Crystal & Symmetry & System & Theory & Remark & Result & measured \\
\hline
Ca7Pd8SnTe8O48 & No. 147 & - & r²SCANh & - & ΔHf -1.42 eV/atom & - \\
Ta3SiC(130) & No. 63 & - & the study of adsorption in HSE06+D4 (starting from r²SCAN's structures) & - & hydrogen adsorption energy E_ads at the HSE06-D4 level -0.96 eV & - \\
VTe2I2(22-1) & No. 12 & - & r²SCAN+D4 & perhaps lowered by a distortion & surface energy σ 0.13 J/m2 & - \\
Sc4GeSe3 & No. 166 & - & r²SCAN+rVV10 & - & B0 85 GPa & - \\
Ni2MnGa & I4/mmm & - & r²SCAN+rVV10 & - & magnetic moment 1.18 μ_B/atom & Ni2MnGa (Fm-3m): saturation moment per atom = 1.05 μB \\
ZnInGaO4 & R3m & - & HSE06+D3 & - & average volume per atom 11.4 A^3/atom & - \\
PbZn7In16O32 & No. 215 & - & r²SCANh & - & calculated band gap 1.98 eV & - \\
GeV3O9 & No. 9 & - & r²SCAN+U & the magnetic order is undecided & largest atomic magnetic moment 0.57 Bohr magnetons; magnetic polarization J 0.06 T; E(lowest non-FM order) − E(FM) 1 meV per magnetic atom & - \\
GeS2F12 & No. 58 & - & r²SCAN+rVV10 & - & ΔHf -2.10 eV/atom & - \\
Sr3In2O6 & No. 139 & - & r²SCAN, averaged at 300 K, over all directions & - & average effective mass of holes 0.93 mₑ & - \\
β-niobium oxynitride & - & - & r2SCAN meta-GGA & - & ion-clamped dielectric constant (r²SCAN) 9.39 & - \\
chalcopyrite lithium indium telluride(102) & - & - & r²SCAN+rVV10 & - & surface energy σ 0.45 J/m2 & - \\
Sr7GaRu8F48 & No. 1 & - & r2SCAN meta-GGA & - & shear modulus 15 GPa; Young's modulus 39 GPa & - \\
Zr5NiSb9(130) & No. 85 & spin-restricted & r2SCAN meta-GGA & - & work function φ 4.46 eV & - \\
Mg2Ni3Si & R-3m & (01-15) surface, no spin & r2SCAN meta-GGA & - & surface energy σ 1.92 J/m2 & - \\
aragonite-type lanthanum borate & - & - & r²SCAN+rVV10 & - & average volume per atom 12.2 A^3/atom & volume = 12.39 Å³/atom (296 K, diffraction) \\
UCo4B(10-12) & No. 191 & - & r2SCAN meta-GGA & - & surface energy σ 2.33 J/m2 & - \\
Ti7Sn4 & No. 166 & - & r2SCAN meta-GGA & - & elongation of the equilibrium crystal habit 1.08; equilibrium morphology flatness 1; dominant facet family's share of the equilibrium crystal shape (ECS) area 31 %; ⟨γ⟩_Wulff 1.416 J/m2; 5 nm particle formation energy -0.141 eV/atom; particle sphericity from the Wulff construction 0.94 & - \\
VSi28C3 & No. 217 & - & B3LYP & - & ΔHf 0.22 eV/atom & - \\
Rb2Au17 & No. 166 & - & r2SCAN meta-GGA & - & calculated density 15.16 g cm⁻³; E_compound − E_competing phases 39 meV per atom; cohesion energy 3.21 eV/atom; density of states at the Fermi level 0.27 per eV per atom & - \\
Ag2ZrTeO6 & R-3 & (20-25) surface & r2SCAN meta-GGA & - & surface energy σ 1.14 J/m2 & - \\
Gd5Si2BO13(10-2) & No. 6 & - & r2SCAN meta-GGA & - & surface energy σ 1.43 J/m2 & - \\
GeAsSe & No. 17 & - & r²SCAN+rVV10 & - & calculated density 4.81 g cm⁻³; E_compound − E_competing phases 7 meV per atom; cohesion energy 3.47 eV/atom & GeAsSe (Pnna): density = 5.03 g/cm³ (X-ray density, X-ray diffraction) \\
Mn2Pd3(001) & No. 139 & - & r2SCAN meta-GGA & - & r2SCAN Ead(CO) -1.246 eV & - \\